DFT results

We ran r2SCAN on Y<sub>2</sub>ScRu<sub>5</sub>B<sub>2</sub> (P4/mbm) and found that its unscreened plasma energy of the conduction electrons is 3.72 eV, its minimum principal-axis bare plasma energy ħω_p,min is 2.67 eV, its ħω of the lowest plasmon is 12.92 eV, its localized surface plasmon resonance quality factor −ε<sub>1</sub>/ε<sub>2</sub> at 633 nm is 0.28, its solar absorptance of an opaque sample is 39 % and its visible light transmittance of a 10 nm film is 38 %.
When CaPuO<sub>2</sub>I (P2<sub>1</sub>/m) is calculated with r2SCAN+U, the d<sub>NN</sub>(Pu–O) is 2.18 Å, the d<sub>NN</sub>(Ca–O) is 2.28 Å and the d<sub>NN</sub>(Ca–I) is 3.32 Å.
We ran r2SCAN on CrMnFeSb (F-43m) and found that its mean net atomic charge of Cr from Bader analysis is 0.43 e, its mean net atomic charge of Mn from Bader analysis is 0.35 e, its mean net atomic charge of Fe from Bader analysis is -0.15 e and its mean net atomic charge of Sb from Bader analysis is -0.62 e.
We ran r2SCAN on EuMgCdTl (F-43m) and found that its thallium 6s occupation number per atom is 1.4, its DOS-weighted average of E − E<sub>F</sub> over occupied Tl 6s states is -6.88 eV, its thallium 6p occupation number per atom is 2.7 and its DOS-weighted average of E − E<sub>F</sub> over occupied Tl 6p states is -2.01 eV.
We ran r2SCAN on Co2Ni3 (Fdd2) and found that its mean net atomic charge of Co from Bader analysis is 0.17 e and its mean net atomic charge of Ni from Bader analysis is -0.11 e.
We ran r2SCAN+U on Li<sub>4</sub>FeZrO<sub>6</sub> (C2) and found that its effective mass of electrons is 4.30 m_0.
When ordered TiFeIrIn<sub>0.5</sub>Ga<sub>0.5</sub> (P-4m2) is calculated with r2SCAN, the reflectivity at 450 nm is 51 %, the reflectivity at 550 nm is 46 %, the reflectivity at 633 nm is 49 % and the reflectivity at 650 nm is 49 %.
We ran r2SCAN on BaAg<sub>2</sub>GeS<sub>4</sub> (I222) and found that its bulk-to-shear modulus ratio is 2.34, its v<sub>l</sub> is 3.72 km/s, its transverse sound velocity is 1.94 km/s, its average elastic wave velocity v<sub>m</sub> is 2.17 km/s, its Θ<sub>D</sub> is 224 K and its minimal lattice thermal conductivity (k<sub>min</sub>) is 0.51 W/mK.
We ran r2SCAN+rVV10 on Cs<sub>3</sub>Y<sub>2</sub>PuSe<sub>6</sub> (C2/m) and found that its m<sub>e</sub>* (DOS) is 6.7 m_0, its N<sub>C</sub> (300 K) is 4.3e+20 cm^-3, its energy of the next same-spin conduction band above the lowest conduction band is 0.06 eV, its energy offset to the CBM of the other spin channel is 0.44 eV, its hole effective mass is 45 m_0 and its density-of-states mass m<sub>d</sub>* for holes is 13 m_0.
When Ca<sub>8</sub>ZnCo<sub>3</sub>Si<sub>8</sub>O<sub>28</sub> (P-4) is calculated with r2SCAN+U, the effective hole mass parallel to the ab plane is 17 m_0.
When La2MgIrO6 (R-3) is calculated with r2SCAN, the real part ε<sub>1</sub> of the complex permittivity for 633 nm light is 5.7 and the imaginary part of the dielectric function at 633 nm is 0.01.
When K2NiCl4 (I4/mmm) is calculated with r2SCAN+U+rVV10, the dE_g/dP is -0.8 meV/GPa, the calculated band gap volume deformation potential is 0.02 eV, the calculated hydrostatic deformation potential of the lowest direct gap (dE/d ln V) is -0.86 eV, the logarithmic volume derivative of the magnetic moment is 0.04 and the bulk modulus is 30.1 GPa.
When Sc<sub>6</sub>Sn<sub>2</sub>P (P-62m) is calculated with r2SCAN, the magnetic moment per atom is 0.46 μB per atom.
When BaCuFeF<sub>7</sub> (C2) is calculated with r2SCAN+U, the magnetic moment per atom is 0.00 μB per atom.
When BaMoOF<sub>4</sub> (Pbcm) is calculated with r2SCAN+U, the mean net atomic charge of Ba from Bader analysis is 1.76 e, the mean net atomic charge of Mo from Bader analysis is 2.48 e, the mean net atomic charge of O from Bader analysis is -1.15 e and the mean net atomic charge of F from Bader analysis is -0.77 e.
When KMgInP<sub>2</sub> (C2/m) is calculated with r2SCAN+rVV10, the centroid of the occupied P 3p PDOS (E<sub>VBM</sub> = 0) is -1.66 eV.
We ran r2SCAN on Gd<sub>2</sub>Rh<sub>5</sub>B<sub>4</sub> (Fmmm) and found that its boron 2p occupation number per atom is 2.4 and its DOS-weighted average of E − E<sub>F</sub> over occupied B 2p states is -4.34 eV.
We ran r2SCAN+rVV10 on Ag<sub>2</sub>CdSiTe<sub>4</sub> (I-42m) and found that its bulk-to-shear modulus ratio is 3.44, its v<sub>l</sub> is 3.38 km/s, its transverse sound velocity is 1.55 km/s, its average elastic wave velocity v<sub>m</sub> is 1.74 km/s, its Θ<sub>D</sub> is 165 K and its minimal lattice thermal conductivity (k<sub>min</sub>) is 0.37 W/mK.
We ran r2SCAN+rVV10 on SnSbS2Cl (P21/m) and found that its d<sub>NN</sub>(Sb–S) is 2.37 Å and its d<sub>NN</sub>(Sn–Cl) is 2.58 Å.
When SrRuZn<sub>3</sub> (Pm-3m) is calculated with r2SCAN, the real part ε<sub>1</sub> of the complex permittivity for 633 nm light is 2.0 and the imaginary part of the dielectric function at 633 nm is 3.9.
When Hf<sub>3</sub>Zr<sub>3</sub>NiSn<sub>2</sub> (P-62m) is calculated with r2SCAN, the color coordinate L* is 76, the CIELAB a* is -1, the CIELAB b* (+ yellow, − blue) is 6 and the CIELAB chroma C* is 7.
We ran r2SCAN on SrPt<sub>2</sub>SnGe (P4/nmm) and found that its imaginary dielectric function ε<sub>2</sub> (interband only) at 0.5 eV is 42, its imaginary dielectric function ε<sub>2</sub> (interband only) at 0.75 eV is 36, its imaginary dielectric function ε<sub>2</sub> (interband only) at 1 eV is 36, its imaginary dielectric function ε<sub>2</sub> (interband only) at 1.25 eV is 27, its imaginary dielectric function ε<sub>2</sub> (interband only) at 1.5 eV is 22 and its imaginary dielectric function ε<sub>2</sub> (interband only) at 2 eV is 15.
We ran r2SCAN+rVV10 shifted to the HSE06 gap on Bi2Te3 (R-3c) and found that its refractive index in the long-wavelength limit is 4.60, its clamped-ion dielectric permittivity ε(∞) is 21.1, its RI at 589 nm is 5.12, its optical birefringence (λ → ∞) is 0.080, its birefringence at 589 nm is 0.086 and its absorption threshold for vertical transitions at α = 1 μm⁻¹ is 1.15 eV. Experiment gives Bi2Te3 (R-3m) a refractive index of 9.2 (single crystal, at 11000 nm, 118 K, infrared). Experiment gives Bi2Te3 (phase not stated) an electronic permittivity of 85 (in the basal plane, 15 K, infrared reflectance).
We ran r2SCAN on Pd<sub>4</sub>InGe (Pnma) and found that its principal EFG component V<sub>zz</sub> at the In site is 10.3 ×10²¹ V/m², its (V<sub>xx</sub> − V<sub>yy</sub>)/V<sub>zz</sub> at the In site is 0.57, its magnitude of the In quadrupole coupling constant is 192 MHz, its highest nuclear quadrupole resonance frequency of indium is 31.1 MHz, its principal EFG component V<sub>zz</sub> at the Ge site is -3.05 ×10²¹ V/m² and its (V<sub>xx</sub> − V<sub>yy</sub>)/V<sub>zz</sub> at the Ge site is 0.10.